DFT results

Q: What does DFT-PBEsol give for Si substituting for Sb (site 3 of 5) in GaAl4Sb5 (R3m) (1 in 20)?
A: The a-axis lattice constant is 4.331 Å, the unit cell dimension c is 53.24 Å, the ⟨d⟩ from the doped site to its 4 NNs is 2.458 Å and the ΔV_atom/V_atom is -1.276 %.

Q: What does DFT-PBE give for a substitutional carbon impurity at the nitrogen site (C_N) in WC-type NbN (5.56% C-doped, under -0.5% (0001) epitaxial strain)?
A: The a-axis lattice constant is 2.945 Å, the unit cell dimension c is 2.887 Å, the ⟨d⟩ from the doped site to its 6 NNs is 2.229 Å and the ΔV_atom/V_atom is -0.051 %.

Task: estimate the DFT-PBE result for a substitutional nitrogen impurity at the oxygen site (N_O) (site 1 of 2) in tetragonal HfZrSi2O8 (I-4m2) (with 4.17% nitrogen).
Answer: a-axis lattice constant 6.663 Å, unit cell dimension c 6.031 Å, mean separation between the doped site and its nearest neighbour (NN) 1.718 Å and ΔV_atom/V_atom 0.643 %

Task: estimate the DFT-PBEsol result for tetragonal K4NaCl5 (I4/m).
Answer: a-axis lattice constant 9.631 Å and unit cell dimension c 6.135 Å

Q: What does PBE+D3(BJ) give for trigonal NbMoS2Se2 (P3m1) ((0001) biaxial strain, ε_∥ = -0.8%)?
A: The a-axis lattice constant is 3.260 Å and the unit cell dimension c is 12.37 Å.

Q: What does DFT-r2SCAN give for orthorhombic Sr3As4 (Fdd2)?
A: The a-axis lattice constant is 14.94 Å, the length of lattice vector b is 17.96 Å, the unit cell dimension c is 6.013 Å, the density is 4.630 g cm⁻³, the average nearest-neighbour interatomic distance is 2.772 Å and the minimum interatomic distance is 2.476 Å.
As measured, it has a = 14.84, b = 17.89, c = 5.97 Å (diffraction, on the paper's own axes).

Q: What does DFT-PBEsol give for Te substituting for Sb in rhombohedral Sb (R-3m) (1 in 32)?
A: The a-axis lattice constant is 4.324 Å, the unit cell dimension c is 11.09 Å, the ⟨d⟩ from the doped site to its 6 NNs is 3.155 Å and the ΔV_atom/V_atom is -0.156 %.

Q: What does DFT-PBE give for a substitutional hafnium impurity at the tantalum site (Hf_Ta) (site 2 of 2) in monoclinic TiTa2NbC4 (P2/m) (with 12.5% hafnium)?
A: The a-axis lattice constant is 5.455 Å, the length of lattice vector b is 3.152 Å, the unit cell dimension c is 5.464 Å, the ⟨d⟩ from the doped site to its 6 NNs is 2.255 Å and the ΔV_atom/V_atom is 0.679 %.

Q: What does DFT-PBE give for α-Co (P63/mmc) ((0001) biaxial strain, ε_∥ = -3%)?
A: The a-axis lattice constant is 2.413 Å and the unit cell dimension c is 4.106 Å.
Experimentally, unstrained Co (hcp, P63/mmc) has a = 2.51, c = 4.07 Å.

Q: What does DFT-PBEsol give for orthorhombic PtPdSi2 (Pmc21) ((010) biaxial strain ε_∥ = +2.4%, ordered-cell indexing)?
A: The a-axis lattice constant is 3.616 Å, the length of lattice vector b is 5.865 Å and the unit cell dimension c is 5.680 Å.

Q: What does DFT-PBEsol give for a substitutional gallium impurity at the zinc site (Ga_Zn) in rhombohedral MgZnSi2O6 (R3) (1/4 substitution)?
A: The a-axis lattice constant is 4.764 Å, the unit cell dimension c is 13.87 Å, the ⟨d⟩ from the doped site to its 3 NNs is 1.988 Å and the ΔV_atom/V_atom is 1.687 %.

Task: estimate the DFT-PBEsol result for Zr6CoAlSb (P-62m).
Answer: a-axis lattice constant 7.832 Å, unit cell dimension c 6.795 Å, density 6.946 g cm⁻³, average nearest-neighbour interatomic distance 2.754 Å and mean interatomic distance between aluminum and its 9 nearest neighbouring atoms 2.930 Å

Q: What does PBE+D3(BJ) give for rhombohedral GaS (R-3m) ((0001) biaxial strain, ε_∥ = +2.4%)?
A: The a-axis lattice constant is 3.703 Å and the unit cell dimension c is 22.70 Å.
Experimentally, unstrained GaS (3-layer polytype, R-3m) has a = 3.605, c = 23.45 Å (powder X-ray diffraction).

Task: estimate the DFT-PBE result for rock-salt MnO (Fm-3m) (remark: not the ground state).
Answer: a-axis lattice constant 4.447 Å, density 5.359 g cm⁻³, average nearest-neighbour interatomic distance 2.223 Å and minimum interatomic distance 2.223 Å
When it is measured, a = 4.43 Å (rock salt, powder, 293 K, paramagnetic) and the density is 5.39 g/cm³ (single crystal, 298 K).

Task: estimate the DFT-PBE result for B20 RuGe (P213).
Answer: a-axis lattice constant 4.891 Å
Experimentally, RuGe (P213) has a = 4.846 Å (FeSi type, x-ray diffraction).

Task: estimate the DFT-PBEsol result for L12 LaSn3 (Pm-3m).
Answer: a-axis lattice constant 4.731 Å, density 7.761 g cm⁻³, average nearest-neighbour interatomic distance 3.346 Å and minimum interatomic distance 3.346 Å
In the lab, it shows a = 4.778 Å (polycrystal, powder X-ray diffraction).

Task: estimate the DFT-PBE result for rhombohedral ZrTiN2 (R-3m).
Answer: a-axis lattice constant 3.137 Å and unit cell dimension c 15.27 Å

Q: What does DFT-PBE give for a substitutional silicon impurity at the arsenic site (Si_As) (site 2 of 3) in monoclinic W2As3 (C2/m) (with 8.33% silicon)?
A: The a-axis lattice constant is 13.44 Å, the length of lattice vector b is 3.284 Å, the unit cell dimension c is 9.671 Å, the ⟨d⟩ from the doped site to its 4 NNs is 2.564 Å and the ΔV_atom/V_atom is -0.978 %.

Task: estimate the DFT-PBEsol result for P substituting for S (6-fold site) in a sheet of GeBi2S2Te2 (1 in 8).
Answer: a-axis lattice constant 4.074 Å, vertical height h between the lowest and highest atoms 10.45 Å, ⟨d⟩ from the doped site to its 6 NNs 2.914 Å and change in the in-plane area per atom -0.799 %

Task: estimate the DFT-PBE result for rhombohedral CaCo4O8 (R-3m).
Answer: a-axis lattice constant 5.648 Å and unit cell dimension c 16.41 Å

Q: What does DFT-PBEsol give for Ge substituting for Zr in K2ZrWO6 (P4/mmm) (1 in 4)?
A: The a-axis lattice constant is 3.973 Å, the unit cell dimension c is 8.118 Å, the ⟨d⟩ from the doped site to its 6 NNs is 1.970 Å and the ΔV_atom/V_atom is -3.005 %.

Q: What does DFT-PBE give for tetragonal NbAs2 (I4/mmm)?
A: The a-axis lattice constant is 3.439 Å and the unit cell dimension c is 8.600 Å.

Q: What does DFT-r2SCAN give for NiCu6 (C2/m)?
A: The a-axis lattice constant is 8.351 Å, the length of lattice vector b is 2.527 Å, the unit cell dimension c is 7.526 Å, the density is 9.242 g cm⁻³, the average nearest-neighbour interatomic distance is 2.499 Å and the angle β between the conventional lattice vectors a and c is 95.55 deg.

Task: estimate the r2SCAN+D3(BJ) result for a substitutional bismuth impurity at the tellurium site (Bi_Te) in moncheite (PtTe2) (1/18 substitution).
Answer: a-axis lattice constant 4.045 Å, unit cell dimension c 5.275 Å, ⟨d⟩ from the doped site to its 3 NNs 2.786 Å and ΔV_atom/V_atom 0.312 %